YPSe$_{3}$ (P$\bar{1}$, triclinic); r²SCAN+rVV10; density ρ 4.67 g/cc; energy above the lowest-energy combination of other phases 67 meV atom⁻¹; atomization energy per atom 4.29 eV/atom
titanium molybdenum germanide TiMoGe$_{2}$ (Pbam, orthorhombic), NM calculation; r2SCAN; calculated band gap E$_{g}$ 0.0 eV
cesium barium bromide Cs$_{2}$BaBr$_{4}$ (I$\bar{4}$2d, tetragonal); HSE06; calculated minimum direct band gap 5.39 eV
tantalum tungsten nitride TaW$_{2}$N$_{5}$ (P3m1, trigonal); r2SCAN; E$_{f}$ -0.5 eV/atom
YNdCa$_{2}$Li$_{2}$F$_{12}$ (P3, trigonal); r²SCAN0 (remark: 4f moments left out); magnetization M 0.0 μB per atom
titanium molybdenum nitride Ti$_{2}$MoN$_{4}$ (Amm2, orthorhombic); r2SCAN; magnetization M 0.0 μB per atom
rubidium thallium bismuth fluoride RbTlBiF$_{6}$ (P2$_{1}$/c, monoclinic), (31$\bar{1}$)-oriented surface; r2SCAN (remark: perhaps lowered by a distortion); specific surface energy 0.2 J/m2
bismuth ruthenium oxide BiRu$_{2}$O$_{5}$ (Pnma, orthorhombic); r²SCAN+rVV10; E(lowest non-FM order) − E(FM) -26 meV per magnetic atom
Bi2NiO5 (C2/c); r²SCAN+U+rVV10; E$_{f}$ -1.2 eV/atom
FeGaGe2 (I4/mmm); r2SCAN; density ρ 6.74 g/cc; energy above the lowest-energy combination of other phases 157 meV atom⁻¹; atomization energy per atom 3.72 eV/atom; electronic density of states at the Fermi level N(E$_{F}$) 0.36 per eV per atom
Ca$_{2}$SBr$_{2}$ (P$\bar{3}$m1, trigonal); diffusion Monte Carlo on cohesion (with LDA's fixed nodes); atomisation energy per atom calculated with diffusion QMC 4.30 eV/atom
Lu2Fe9Ga (P-6m2), (10-12) surface; r2SCAN; specific surface energy 2.0 J/m2
chromium rhenium oxide Cr$_{2}$ReO$_{6}$ (P4$_{2}$/mnm, tetragonal); r2SCAN; bulk modulus B 240 GPa
LiNbO3-type MgGeO$_{3}$; HSE06; calculated minimum direct band gap 4.71 eV [observed: MgGeO3 (Pbca): optical gap = 5.68 eV (polycrystal, 295 K, diffuse reflectance)]
Zr-Ru compound Zr$_{4}$Ru (I4/m, tetragonal), (110)-oriented surface; r2SCAN; E$_{vac}$ − E$_{F}$ 3.6 eV
Cs-Au-In-Sn compound Cs$_{4}$AuInSn$_{3}$ (P1, triclinic), (110)-oriented surface; r2SCAN; specific surface energy 0.1 J/m2